Calculated properties

Q: What does r2SCAN give for TaMo3S5Se3 [Pm] (+1.5% strain along [001], no Poisson relaxation)?
A: The density of states within about 0.4 eV of the Fermi level is 0.217 states/eV per atom.

Q: What does rev-vdW-DF2 give for PbHf4C3Ge2 [R3m] (6 GPa)?
A: The volume is 19 Å³ per atom.

Task: estimate the PBEsol result for Ba3TaTi2O9 [Cmmm].
Answer: volume 13 Å³ per atom

Q: What does r2SCAN give for Sr2RuNbO6 [P4/mmm] (remark: doubtful: it includes the strain energy of another functional's geometry)?
A: The formation energy is -2.6 eV per atom.

Task: estimate the PBEsol result for Li4AgF5 [C2/m] (-1.5% equibiaxial strain in (001)).
Answer: longest distance from Li to its first shell of neighbours 2.119 Å and strain normal to the (001) plane 1.544 %

Q: What does PBEsol give for Sr4MoFe3O12 [P4/mmm] (+3% strain along [100], no Poisson relaxation) (remark: doubtful)?
A: The energy relative to the unstrained cell is 7.625 meV/atom.

Task: estimate the MACE-MPA-0 (machine-learned potential) result for Mo12Pt2AgAl [P2/m] (-3% biaxial strain parallel to (010), zero out-of-plane strain).
Answer: energy relative to the unstrained cell 65.93 meV/atom and mean in-plane stress, positive in tension -25.13 GPa

Task: estimate the PBE result for Ge2GaSb3Se8 [C222].
Answer: density of states within about 0.4 eV of the Fermi level 0.358 states/eV per atom

Task: estimate the SevenNet-0+D3(BJ) (machine-learned potential) result for ordered Zn0.25Cd0.75S0.75Se0.25 [P1] (ordered, space group P1, 46% unlike pairs).
Answer: energy relative to the Cm order 0.243 meV/atom

Q: What does PBE give for Ga7P6As [R3m]?
A: The formation energy is -0.4 eV per atom.

Task: estimate the LAK result for Mo2Ru2CN3 [P3m1] (at 8 GPa).
Answer: calculated band gap 0.0 eV

Q: What does PET-OMAD-S (machine-learned potential) give for B6P5As [Cm]?
A: The elastic Debye temperature is 875.7 K.

Q: What does PBEsol give for PdNiSi2 [Pmn21] (+3% uniaxial strain along [001])?
A: The density of states within about 0.2 eV of the Fermi level is 0.276 states/eV per atom.

Q: What does PET-OMat-S (machine-learned potential) give for CaPt5 [P6/mmm] (-2% biaxial strain in the (11-20) plane)?
A: The energy relative to the unstrained cell is 13.47 meV/atom and the mean in-plane stress, positive in tension is -5.845 GPa.

Task: estimate the PBEsol result for a 2D form of ordered AlSe0.5S0.5 (at the lattice parameters of Ga2SeS).
Answer: calculated smallest direct gap 2.605 eV

Task: estimate the HSE06@PBE result for ordered Zn0.5Cd0.5SiO3 [Cm] (+1.5% equibiaxial strain in (010)).
Answer: calculated band gap 2.9 eV

Q: What does EAM (force field) give for Ni2Co5Pt3 [P3m1] (remark: without LO-TO splitting)?
A: The highest zone-center phonon is 311 cm⁻¹.

Q: What does LDA give for CaHfH6 [C2/m]?
A: The formation energy is -0.6 eV per atom.

When unstrained AgBr (Fm-3m) is measured, the hole mass is 1.71 m_e (single crystal, polaron mass; one of two values from band anisotropy, cyclotron resonance).
Q: What does PBEsol give for rock-salt AgBr [Fm-3m] (+1% biaxial strain in the (111) plane) (remark: doubtful)?
A: The hole mass (harmonic mean over directions) is 0.500 m_e.

Task: estimate the MACE-MPA-0 (machine-learned potential) result for Cd3In2SiO8 [Cm] (-1% equibiaxial strain in (100)).
Answer: volume 13 Å³ per atom

Task: estimate the PW91 result for a 2D form of HfSe2.
Answer: hole mass (harmonic mean over directions) 0.181 m_e and mean in-plane Young's modulus of the sheet 66.13 N/m

Task: estimate the PBEsol result for Th2CoAu3 [P-6m2].
Answer: volume 21 Å³ per atom

Q: What does PBEsol give for Sr3ZrTi2O9 [P-3m1]?
A: The lattice constant a is 5.613 Å, the lattice constant c is 6.895 Å, the density is 5.242 g/cm³, the mean distance to the nearest neighbour is 2.119 Å, the shortest distance from Zr to its first shell of neighbours is 2.054 Å and the longest distance from Zr to its first shell of neighbours is 2.054 Å.

Q: What does HSE06@PBE give for Hf3GeSi2N8 [Pm]?
A: The calculated smallest direct gap is 3.212 eV.

Experiment gives unstrained SiO2 (P63/mmc) a volume of 15.23 Å³/atom (diffraction).
Q: What does PBEsol give for beta-tridymite SiO2 [P63/mmc] (-1.2% uniaxial strain along [11-20])?
A: The volume is 17 Å³ per atom.

Measurements on unstrained NbP (I41md) find a highest zone-centre phonon of 391 cm⁻¹ (single crystal, Raman at room temperature).
Q: What does PBE give for NbP [I4_1md] (-3% equibiaxial strain in (001)) (remark: without LO-TO splitting)?
A: The highest zone-center phonon is 396 cm⁻¹.

Q: What does PBEsol give for ThCo2Sn2 [P4/nmm] (spins alternating (110) planes)?
A: The volume is 19 Å³ per atom.

Q: What does rev-vdW-DF2 give for ordered ZrSe0.5Te1.5 [P3m1] (at the lattice parameters of Mo2SeTe3)?
A: The mean distance to the nearest neighbour is 2.799 Å and the mean distance from the Zr site to its 6 nearest neighbours is 2.823 Å.

Q: What does GFN1-xTB (tight binding) give for Ga2Al3As4Bi [R3m] (remark: without LO-TO splitting)?
A: The highest zone-center phonon is 318 cm⁻¹.

Q: What does PBE+U give for Pb2CrO4 [I41/acd]?
A: The magnetic moment is 0.0 μB per atom.

Task: estimate the rigid-ion Morse (force field) result for MgSnO3 [R3m] (remark: doubtful: the cell is unstable against strain in DFT).
Answer: elastic constant C44 54.55 GPa, Poisson's ratio (Hill average) 0.286, longitudinal speed of sound in a polycrystal 6.690 km/s, transverse speed of sound in a polycrystal 3.665 km/s and elastic Debye temperature 514.5 K

Q: What does PBE give for Pt3Zn5 [Pmm2] (+1.5% equibiaxial strain in (001))?
A: The density of states within about 0.2 eV of the Fermi level is 0.342 states/eV per atom, the energy relative to the unstrained cell is 3.971 meV/atom and the mean in-plane stress, positive in tension is 2.923 GPa.